First-principles data

Formula  Space group  Case  Theory  Volume [Å³/atom]  observed
orthorhombic gallium orthoarsenate  C222₁, orthorhombic  -  r²SCAN  14.8  GaAsO4 (P3121): volume = 13.63 Å³/atom (293 K, diffraction)
tetragonal Mn₃CAs  P-4m2, tetragonal  -  r²SCAN  13.5  -
LiNiO2  P2/c  -  PBE+U  8.8  -
tetragonal MgLu₂Se₄  I-4m2, tetragonal  -  r²SCAN+rVV10  24.3  -
KLaO2  P63/mmc  no spin  r²SCAN  17.9  KLaO2 (R-3m): volume = 18.49 Å³/atom (diffraction)
tetragonal PdNiCo₂  I-4, tetragonal  -  r²SCAN  11.9  -
trigonal ZrNS  P-3m1, trigonal  -  r²SCAN  15.9  -
AgFe(CO3)2  R-3  -  r²SCAN  10.8  -
monoclinic LiBr₃  C2/m, monoclinic  -  r²SCAN+rVV10  26.6  -
LaBr2  I4/mmm  -  PBE  34.5  LaBr2 (P63/mmc): volume = 33.71 Å³/atom (diffraction)
tetragonal Cr₂BaTe₂  I4/mmm, tetragonal  -  r²SCAN+rVV10  27.5  -
Sr2IrH5  P4/nmm  -  r²SCAN  13.9  -
orthorhombic TlCsSe  Pnma, orthorhombic  -  PBE  41.0  -
tetragonal RuCsP  P4/nmm, tetragonal  -  PBE  34.0  -
cubic Pt₄PdGd  F-43m, cubic  -  r²SCAN  17.6  -
tetragonal Zn₄MgLi₃  I-42d, tetragonal  -  r²SCAN  14.7  -
trigonal Sn₃AgSbTe₅  P3m1, trigonal  -  r²SCAN+rVV10  31.6  -
GeAs  I4mm  -  r²SCAN+rVV10  20.1  -
orthorhombic Fe₂Y₃Si₃  Cmcm, orthorhombic  -  r²SCAN  18.9  -
Sc3SnN  Pm-3m  -  r²SCAN  17.6  -
orthorhombic RhCu₂LuS₄  Pmc2₁, orthorhombic  -  r²SCAN  17.6  -
rhombohedral manganese tantalate  R3, rhombohedral  -  PBE  12.8  MnTa2O6 (Pbcn): volume = 11.71 Å³/atom (diffraction)
tetragonal CrRbF₄  P4/mbm, tetragonal  -  r²SCAN+rVV10  14.6  -
cubic TlHg₂Ca  Fm-3m, cubic  -  r²SCAN  25.7  -